DFT (LDA) run on LiO4I (space group I41/a), ultrathin sheet, 5-layer finished: ionization potential (IP) = 8.86 eV
rev-vdW-DF2 run on silver tetrachloroaluminate (AgAlCl4) (space group C2/m), ultrathin sheet, 4-layer finished: ionization potential (IP) = 6.65 eV
r²SCAN+rVV10 run on Janus SnSSe, ultrathin sheet, 1 monolayer (remark: doubtful) finished: ionization potential (IP) = 6.68 eV
DFT-r2SCAN run on Cd5S2Se2Te(100) (space group Imm2), 6.4 Å slab finished: ionization potential (IP) = 5.88 eV
DFT-r2SCAN run on NiP2O6 (space group P-31m), (11-20) surface, 6.7 Å film (remark: not the ground state) finished: ionization potential (IP) = 7.76 eV
DFT-HSE06 run on AlBN2(010) (space group Pmc21), 5.0 Å slab finished: ionization potential (IP) = 5.89 eV
DFT-PBEsol run on zirconia (ZrO2) (space group P42/nmc), (101) facet, 11.8 Å slab finished: ionization potential (IP) = 6.82 eV
r²SCAN+rVV10 run on antifluorite rubidium selenide(111), 13.8 Å slab finished: ionization potential (IP) = 3.20 eV
HSE06@PBE run on BNbO4(110) (space group I41/amd), 8.8 Å slab finished: ionization potential (IP) = 9.11 eV
DFT-PBEsol run on Pb3SnI8, sheet finished: ionization potential (IP) = 5.96 eV
PBE0@PBE run on CsCaBr3 (space group P63/mmc), (10-10) surface, 20.0 Å film finished: ionization potential (IP) = 7.33 eV
PBE+D3(BJ) run on CdI2-type tin diselenide, ultrathin sheet, 1 monolayer finished: ionization potential (IP) = 5.96 eV
DFT-HSE06 run on B1 aluminum nitride(110), 5.7 Å slab finished: ionization potential (IP) = 5.42 eV [measured: AlN (P63mc): ionisation energy = 9.5 eV (air-exposed epitaxial film, unchanged after sputter and anneal, synchrotron ARUPS)]
PBE+D3(BJ) run on defect stannite zinc thiogallate(101), 4.6 Å slab finished: ionization potential (IP) = 6.10 eV
DFT-PBE run on ordered Ga0.8Al0.2Sb(11-20) (space group R3m), 6.6 Å slab finished: ionization potential (IP) = 4.65 eV
DFT-PBEsol run on zinc-blende ZnTe(110), 10.7 Å slab finished: ionization potential (IP) = 5.15 eV [measured: ionisation energy = 5.76 eV ((110) face)]